Zn2SSe [P-4m2], at 3 GPa by Stillinger-Weber (force field) → enthalpy relative to the P3m1 structure 3.18 meV/atom
Cu2HgSiSe4 [I-4] by MACE-MPA-0+D3(BJ) (machine-learned potential) → bulk modulus 65 GPa
WMoN2 [Pmm2], uniaxial [001] strain of -2.4% by GGA-PBEsol → density of states within about 0.2 eV of the Fermi level 0.501 states/eV per atom, mean Fermi velocity 5.661 10⁵ m/s, energy relative to the unstrained cell 10.16 meV/atom, uniaxial stress, positive in tension -13.46 GPa
MoMnO4 [Cmmm] by RPBE (remark: doubtful) → energy of formation -1.8 eV/atom; vs lab value: MoMnO4 (C2/m): formation enthalpy -284.8 kcal/mol (298 K, solution calorimetry)
Sn2SeTe, sheet, +3% biaxial strain in its plane by HSE06@PBE → electron affinity 3.5 eV
Ag2YInS4 [I-4] by PBE0@PBE → computed smallest direct gap 3.271 eV
cubic K2SiF6, uniaxial [001] strain of +0.8% by GGA-PBE → mean electron mass 0.58 m_e
hexagonal ZnS by Stillinger-Weber (force field) → lowest optical phonon at the zone centre (negative if imaginary) 84.83 cm⁻¹
GeZr2O6 [Immm] by GGA-PBE → energy of formation -2.5 eV/atom
MgZnO2 [Pmmn] by GGA-PBE → computed band gap 1.9 eV; vs lab value: Mg0.5Zn0.5O (alloy): band gap 4.5 eV (film)
anti-rutile Ti2N by GGA-PBE → density of states within about 0.2 eV of the Fermi level 0.492 states/eV per atom
γ′-Ni4N by MACE-MPA-0 (machine-learned potential) → volume 10 Å³/atom
BaSnP2O8 [P-3m1] by PET-OMat-S (machine-learned potential) → volume 15 Å³/atom; vs lab value: BaSnP2O8 (C2/m): volume 14.13 Å³/atom (293 K, diffraction)
trigonal Te [P3_121] by r2SCAN+D3(BJ) → lowest optical phonon at the zone centre (negative if imaginary) 89.48 cm⁻¹
Ca2H3NO6 [P-62m] by r²SCAN → energy of formation -1.7 eV/atom
SrCaRu2O6 [Imm2], uniaxial [100] strain of +2% by GGA-PBEsol → density of states within about 0.2 eV of the Fermi level 0.566 states/eV per atom, spin polarisation near the Fermi level -20.75 %, largest spin moment on one atom 1.203 μB, energy relative to the unstrained cell 2.584 meV/atom, uniaxial stress, positive in tension 3.630 GPa
BaAlGeH [P3m1], lattice parameters set to SrAlGeH values by GGA-PBEsol → mean distance to the nearest neighbour 2.108 Å, mean distance from the Ba site to its 3 nearest neighbours 2.496 Å
ZnGeO2 [C2/m], at 3 GPa by rev-vdW-DF2 → volume 12 Å³/atom
InAl3P2As2 [Fmm2] by GGA-PBEsol → density 3.715 g/cm³, mean distance to the nearest neighbour 2.421 Å, lattice constant a 8.009 Å, lattice constant b 8.031 Å, lattice constant c 22.66 Å
BaSrTa2O6 [P4/mmm] by GGA-PBEsol → density of states within about 0.2 eV of the Fermi level 0.244 states/eV per atom
SnSi2CGe2 [Imm2], (010)-plane biaxial strain: +2.4%, cell clamped out of plane by PET-OMAD-S (machine-learned potential) → energy relative to the unstrained cell 13.73 meV/atom, mean in-plane stress, positive in tension 4.626 GPa
In [Pm-3m] by GGA-PBEsol → volume 27 Å³/atom; vs lab value: In (I4/mmm): volume 25.49 Å³/atom (diffraction)
HfZr3Se8 [P-4m2] by r2SCAN+D3(BJ) → hole mass (harmonic mean over directions) 0.312 m_e
Ag4OS [P-43m] by MACE-MPA-0 (machine-learned potential) → shear modulus (Hill average) 5.19 GPa, Young's modulus (Hill average) 15.10 GPa, elastic constant C11 58.86 GPa, elastic constant C12 51.75 GPa, elastic constant C44 6.70 GPa
monoclinic NaOH [P21/m] by PW91 (remark: doubtful) → hole mass (harmonic mean over directions) 1.373 m_e
TiWRu3Ni3 [Pmm2], biaxially strained by +3% in the (100) plane by GGA-PBE → volume 13 Å³/atom
ScFeGe [P-62m] by DFT-LDA → density of states within about 0.2 eV of the Fermi level 1.089 states/eV per atom, spin polarisation near the Fermi level -53.92 %, largest spin moment on one atom 1.876 μB; vs lab value: ordered moment 0.53 μB (hexagonal Fe2P-type, single crystal, for Fe, 4 K, single-crystal neutron diffraction)
La2FeNiGa4 [Amm2], +2.4% biaxial strain in the (001) plane by GGA-PBE → density of states within about 0.2 eV of the Fermi level 0.735 states/eV per atom, spin polarisation near the Fermi level -2.70 %, largest spin moment on one atom 2.105 μB, energy relative to the unstrained cell 8.978 meV/atom, mean in-plane stress, positive in tension 3.021 GPa
Mo2CoNi [P4/mmm] by PET-OMat-S (machine-learned potential) (remark: without LO-TO splitting) → top optical phonon 232 cm-1
PdAuAgBi [R-3m] by GGA-PBEsol → density of states within about 0.2 eV of the Fermi level 0.318 states/eV per atom
Sn2STe [P4/mmm] by r²SCAN → volume 29 Å³/atom
cubic perovskite CaHfO3, at 1.5 GPa by RPBE (remark: doubtful) → hole mass (harmonic mean over directions) 1.280 m_e